DFT results

Formula  Space group  System  measured  Theory  Remark  Result
Ga₂NP  Pmc2₁  (110)-oriented surface, 15.2 Å film  -  HISS  -  calculated Eg^dir 2.307 eV
CuSiAsS  R3m  -  -  HSE06  -  calculated Eg^dir 1.307 eV; directional harmonic mean hole mass ⟨1/mh*⟩⁻¹ 0.373 m_e
SnPtO4  C2/m  sheet, 3 layers  -  sX-LDA  -  calculated Eg^dir 3.934 eV
RbScHgBr₆  P312  (112̄0)-oriented surface, 14.1 Å film  -  HSE06  -  calculated Eg^dir 3.591 eV
NaAlI4  I-4  (100) surface, 14.3 Å film  -  HISS+SOC  -  calculated Eg^dir 5.118 eV
ScSH  P6̄m2  (112̄0)-oriented surface, 3.5 Å film  -  HSE06  -  calculated Eg^dir 1.386 eV
InGa₂Sb₃  Cmc2₁  (110)-oriented surface, 8.6 Å film  -  HISS  -  calculated Eg^dir 1.927 eV
CsVCl₆  C2/m  -  -  HSE06  -  calculated Eg^dir 2.068 eV
α-UO₃  P3̄m1  (101̄0)-oriented surface, 9.8 Å film  bulk UO3 (P21): band gap = 2.17 eV (experimental value quoted from Idriss)  r²SCAN  -  calculated Eg^dir 1.896 eV
MgY2F8  C2/m  (001) surface, 4.3 Å film  -  r²SCAN  -  calculated Eg^dir 8.175 eV
Sn₄PtS₅Se₅  Cm  2D sheet, 1 layer  -  HSE06+D3(BJ)  -  calculated Eg^dir 1.804 eV
Mg₂Sn₂GeO₈  C2/m  -  -  HSE06  -  calculated Eg^dir 4.302 eV
Mg₂Cd₃Te₅  Imm2  (100)-oriented surface, 9.2 Å film  Cd0.6Mg0.4Te (alloy, F-43m): band gap = 2.35 eV (film, 5 K)  TM  -  calculated Eg^dir 2.074 eV
K2PtAs2  Cmcm  (100) surface, 12.6 Å film  -  HSE06  -  calculated Eg^dir 0.569 eV
AcHO₂  P2₁  (100)-oriented surface, 4.2 Å film  -  HISS  -  calculated Eg^dir 4.957 eV
MgCd₂Zn₂Se₅  R3m  (112̄0)-oriented surface, 6.2 Å film  -  optPBE-vdW  -  calculated Eg^dir 1.702 eV
Cs2HgClBr3  Immm  (100) surface, 8.2 Å film  -  HISS+SOC  -  calculated Eg^dir 3.548 eV
In2Ga2P3As  -  (11-20) film, about 10 Å thick (on the ordered crystal's own axes), with Sb for the outermost As  -  HSE06  -  calculated Eg^dir 1.916 eV
AcScTeO6  P312  (11-20) surface, 10.7 Å film  -  HISS  -  calculated Eg^dir 4.983 eV
Ca₂AuBi  Fm3̄m  (110)-oriented surface, 5.3 Å film  -  HSE06  -  calculated Eg^dir 0.757 eV
CsAuS  Cmcm  (100)-oriented surface, 10.4 Å film  -  HISS  doubtful: the k-mesh, or the interpolation on it, may be too coarse  calculated Eg^dir 3.056 eV
HgGa₂Se₂  -  (010) slab, about 9 Å thick ({11-20} on the underlying hexagonal axes), with Te for the outermost Se  -  HSE06  -  calculated Eg^dir 1.176 eV
SrCaGe  F-43m  (110) surface, 5.2 Å film  -  HSE06  -  calculated Eg^dir 0.823 eV
AcOH  R3̄m  (101̄0)-oriented surface, 4.8 Å film  -  HSE06  -  calculated Eg^dir 2.395 eV
MgCd₄S₃Se₂  R3m  -  -  r²SCAN  -  calculated Eg^dir 1.280 eV
perovskite SrHfS₃  Pnma  (100)-oriented surface, 3.5 Å film  -  PBEsol  -  calculated Eg^dir 0.554 eV
LuYO₄  Cm  (010)-oriented surface, 9.1 Å film  -  HSEsol+SOC  -  calculated Eg^dir 3.883 eV
MgGeO₃ ilmenite  -  (101̄1)-oriented surface, 8.2 Å film  bulk MgGeO3 (Pbca): optical gap = 5.68 eV (polycrystal, 295 K, diffuse reflectance)  vdW-DF-cx  -  calculated Eg^dir 2.498 eV
PtS₂  R3̄m  -  -  evGW0@r2SCAN  -  calculated Eg^dir 1.910 eV
ZrTi2Sn2Se10  C2/m  sheet, 2 layers  -  HISS  -  calculated Eg^dir 1.277 eV
InAl₃P₂Sb₂  P3m1  (112̄0)-oriented surface, 10.4 Å film  -  HISS+SOC  -  calculated Eg^dir 1.879 eV
GaAl₂BN₄  I4̄  (100)-oriented surface, 4.2 Å film  -  HSE06  -  calculated Eg^dir 2.615 eV